[SevenNet-0 (machine-learned potential)] Y4O4Br3Cl [I4mm]: shear modulus (VRH average) = 14.04 GPa, modulus of elasticity (Hill average) = 34.51 GPa, largest normal-mode wavenumber at the simulation cell's Brillouin-zone center = 583.1 cm^-1, Poisson's ratio (Voigt–Reuss–Hill average) = 0.229
[PET-OMat-S (machine-learned potential)] chalcopyrite MgSiP2 [I-42d]: shear modulus (VRH average) = 33.20 GPa, modulus of elasticity (Hill average) = 85.97 GPa, stiffness matrix element C11 = 116.4 GPa, stiffness matrix element C12 = 49.42 GPa, stiffness matrix element C13 = 58.60 GPa, stiffness matrix element C33 = 75.04 GPa
[SevenNet-0 (machine-learned potential)] rubidium aluminate [Pna21]: shear modulus (VRH average) = 30.99 GPa, modulus of elasticity (Hill average) = 78.92 GPa
[MACE-MPA-0 (machine-learned potential)] CoAg3 [Pm-3m]: shear modulus (VRH average) = 35.53 GPa, modulus of elasticity (Hill average) = 95.31 GPa, largest normal-mode wavenumber at the simulation cell's Brillouin-zone center = 165.3 cm^-1, ΔE_mix vs. Fm-3m Ag and Fm-3m Co = 347.4 meV/atom, Poisson's ratio (Voigt–Reuss–Hill average) = 0.341, longitudinal wave velocity of the polycrystalline aggregate = 3.913 km/s
[PET-MAD-S 1.6+D3(BJ) (machine-learned potential)] YSc2Al2N5 [C2/m]: shear modulus (VRH average) = 140.0 GPa, modulus of elasticity (Hill average) = 340.3 GPa
[PET-MAD-S 1.6+D3(BJ) (machine-learned potential)] CdZnGeS4 [Imma]: shear modulus (VRH average) = 25.85 GPa, modulus of elasticity (Hill average) = 70.06 GPa, Poisson's ratio (Voigt–Reuss–Hill average) = 0.355, longitudinal wave velocity of the polycrystalline aggregate = 5.044 km/s, polycrystalline shear wave velocity = 2.392 km/s, ΘD (elastic) = 295.7 K
[EAM (force field)] Co4Pt3Pd [Pmmm]: shear modulus (VRH average) = 66.66 GPa, modulus of elasticity (Hill average) = 182.2 GPa, Poisson's ratio (Voigt–Reuss–Hill average) = 0.367
[PET-OMat-S (machine-learned potential)] WGeSi [Cm]: shear modulus (VRH average) = 138.6 GPa, modulus of elasticity (Hill average) = 333.9 GPa
[DFT (PBE)] CdHgZnTe3 [Cm]: shear modulus (VRH average) = 15.62 GPa, modulus of elasticity (Hill average) = 41.05 GPa, Poisson's ratio (Voigt–Reuss–Hill average) = 0.314, longitudinal wave velocity of the polycrystalline aggregate = 3.055 km/s, polycrystalline shear wave velocity = 1.589 km/s, ΘD (elastic) = 163.3 K
[EAM (force field)] FePdNi2 [I4/mmm]: shear modulus (VRH average) = 48.68 GPa, modulus of elasticity (Hill average) = 131.6 GPa, stiffness matrix element C11 = 179.4 GPa, stiffness matrix element C12 = 132.6 GPa, stiffness matrix element C13 = 133.2 GPa, stiffness matrix element C33 = 174.7 GPa
[SevenNet-0 (machine-learned potential)] Li3Ga2AlSO5 [P1]: shear modulus (VRH average) = 41.34 GPa, modulus of elasticity (Hill average) = 110.0 GPa, largest normal-mode wavenumber at the simulation cell's Brillouin-zone center = 552.9 cm^-1, ΔE_mix vs. C2/m Li3Ga2AlO6 and C2/m Li3Ga2AlS6 = 88.57 meV/atom, Poisson's ratio (Voigt–Reuss–Hill average) = 0.331, longitudinal wave velocity of the polycrystalline aggregate = 6.328 km/s
[PET-MAD-S 1.6 (machine-learned potential)] Nb2VSn [Ama2]: shear modulus (VRH average) = 50.07 GPa, modulus of elasticity (Hill average) = 134.3 GPa, largest normal-mode wavenumber at the simulation cell's Brillouin-zone center = 236.3 cm^-1, ΔE_mix vs. Pm-3n V3Sn and Pm-3n Nb3Sn = 34.14 meV/atom, Poisson's ratio (Voigt–Reuss–Hill average) = 0.342, longitudinal wave velocity of the polycrystalline aggregate = 4.967 km/s
[PET-OMat-S (machine-learned potential)] Ga2Al4As3Sb3 [Pm]: shear modulus (VRH average) = 31.97 GPa, modulus of elasticity (Hill average) = 80.04 GPa, Poisson's ratio (Voigt–Reuss–Hill average) = 0.252, HV (empirical estimate) = 4.827 GPa, longitudinal wave velocity of the polycrystalline aggregate = 4.723 km/s, polycrystalline shear wave velocity = 2.720 km/s
[MACE-MPA-0 (machine-learned potential)] Mn2BiSbSe4I2 [Cm]: shear modulus (VRH average) = 15.97 GPa, modulus of elasticity (Hill average) = 40.49 GPa, largest normal-mode wavenumber at the simulation cell's Brillouin-zone center = 201.5 cm^-1, ΔE_mix vs. C2/m MnSbSe2I and C2/m MnBiSe2I = 0.964 meV/atom, Poisson's ratio (Voigt–Reuss–Hill average) = 0.267, longitudinal wave velocity of the polycrystalline aggregate = 2.916 km/s
[PET-OMat-S (machine-learned potential)] CoCu [P-6m2]: shear modulus (VRH average) = 65.43 GPa, modulus of elasticity (Hill average) = 174.1 GPa, stiffness matrix element C11 = 290.5 GPa, stiffness matrix element C12 = 159.5 GPa, stiffness matrix element C13 = 88.21 GPa, stiffness matrix element C33 = 295.2 GPa
[r2SCAN meta-GGA] zinc blende cadmium selenide: shear modulus (VRH average) = 15.12 GPa, modulus of elasticity (Hill average) = 41.32 GPa, stiffness matrix element C11 = 62.72 GPa, stiffness matrix element C12 = 45.86 GPa, stiffness matrix element C44 = 22.35 GPa, Poisson's ratio (Voigt–Reuss–Hill average) = 0.366 [lab value: CdSe (F-43m): Young's modulus = 53 GPa (film, on GaSb (211)B substrate, nanoindentation); CdSe (P63mc): shear modulus = 15.3 GPa, Poisson's ratio = 0.38 (polycrystal, 295 K, from pulse-echo speeds of sound)]
[PET-OMat-S (machine-learned potential)] AuAgIn [F-43m]: shear modulus (VRH average) = 0.59 GPa, modulus of elasticity (Hill average) = 1.76 GPa, stiffness matrix element C11 = 62.01 GPa, stiffness matrix element C12 = 61.69 GPa, stiffness matrix element C44 = 1.29 GPa, Poisson's ratio (Voigt–Reuss–Hill average) = 0.495
[MEAM (force field)] D03 FeCo3: shear modulus (VRH average) = 76.81 GPa, modulus of elasticity (Hill average) = 205.8 GPa, ΔE_mix vs. Im-3m Fe and Im-3m Co = -77.47 meV/atom, Poisson's ratio (Voigt–Reuss–Hill average) = 0.340
[Stillinger-Weber (force field)] Hg3Zn3Se3Te2S [P31m]: shear modulus (VRH average) = 23.56 GPa, modulus of elasticity (Hill average) = 62.63 GPa, largest normal-mode wavenumber at the simulation cell's Brillouin-zone center = 407.4 cm^-1, ΔE_mix vs. P3m1 HgZnSeTe and P3m1 HgZnSeS = -6.621 meV/atom, Poisson's ratio (Voigt–Reuss–Hill average) = 0.329, longitudinal wave velocity of the polycrystalline aggregate = 3.671 km/s
[DFT (PBE)] BaCdO2 [P4/mmm]: shear modulus (VRH average) = 37.99 GPa, modulus of elasticity (Hill average) = 98.43 GPa, ΔE_mix vs. Fm-3m BaO and Fm-3m CdO = 180.9 meV/atom, Poisson's ratio (Voigt–Reuss–Hill average) = 0.296, longitudinal wave velocity of the polycrystalline aggregate = 4.533 km/s, polycrystalline shear wave velocity = 2.441 km/s
[PET-OMAD-S (machine-learned potential)] In4Ga2Al2Sb3As5 [Cm]: shear modulus (VRH average) = 25.89 GPa, modulus of elasticity (Hill average) = 66.71 GPa, largest normal-mode wavenumber at the simulation cell's Brillouin-zone center = 332.6 cm^-1, ΔE_mix vs. R3m In2GaAlSb4 and R3m In2GaAlAs4 = 10.99 meV/atom, Poisson's ratio (Voigt–Reuss–Hill average) = 0.288, HV (empirical estimate) = 3.910 GPa
[PET-OMat-S+D3(BJ) (machine-learned potential)] InGa2Al2P5 [R3m]: shear modulus (VRH average) = 43.24 GPa, modulus of elasticity (Hill average) = 109.8 GPa, stiffness matrix element C11 = 143.6 GPa, stiffness matrix element C12 = 49.64 GPa, stiffness matrix element C13 = 41.25 GPa, stiffness matrix element C33 = 161.5 GPa
[PET-OMAD-S (machine-learned potential)] PbGeSi4C4Sn2 [Cm]: shear modulus (VRH average) = 29.27 GPa, modulus of elasticity (Hill average) = 74.97 GPa, largest normal-mode wavenumber at the simulation cell's Brillouin-zone center = 821.2 cm^-1, Poisson's ratio (Voigt–Reuss–Hill average) = 0.281, longitudinal wave velocity of the polycrystalline aggregate = 4.162 km/s, polycrystalline shear wave velocity = 2.299 km/s
[MACE-MPA-0 (machine-learned potential)] RuRhCoAl3 [Amm2]: shear modulus (VRH average) = 119.9 GPa, modulus of elasticity (Hill average) = 298.4 GPa, Poisson's ratio (Voigt–Reuss–Hill average) = 0.244, longitudinal wave velocity of the polycrystalline aggregate = 6.952 km/s, polycrystalline shear wave velocity = 4.045 km/s, ΘD (elastic) = 568.4 K